Simulation summary

| Crystal | Space group | System | Functional | Remark | Highest Γ-point phonon frequency [1/cm] | measured |
|---|---|---|---|---|---|---|
| γ-GaSe | R3m | - | HSE06+D3 | without LO-TO splitting | 312 | highest zone-centre phonon 307.4 cm⁻¹ (γ, single crystal, 298 K, A1 mode, Raman scattering) |
| rutile germanium(IV) oxide | P4₂/mnm, No. 136 | +3% shear strain between [001] and [110] | r2SCAN+D3(BJ) | without LO-TO splitting | 865 | unstrained GeO2 (rutile-type, P42/mnm): highest zone-centre phonon 873 cm⁻¹ (300 K, micro-Raman spectroscopy) |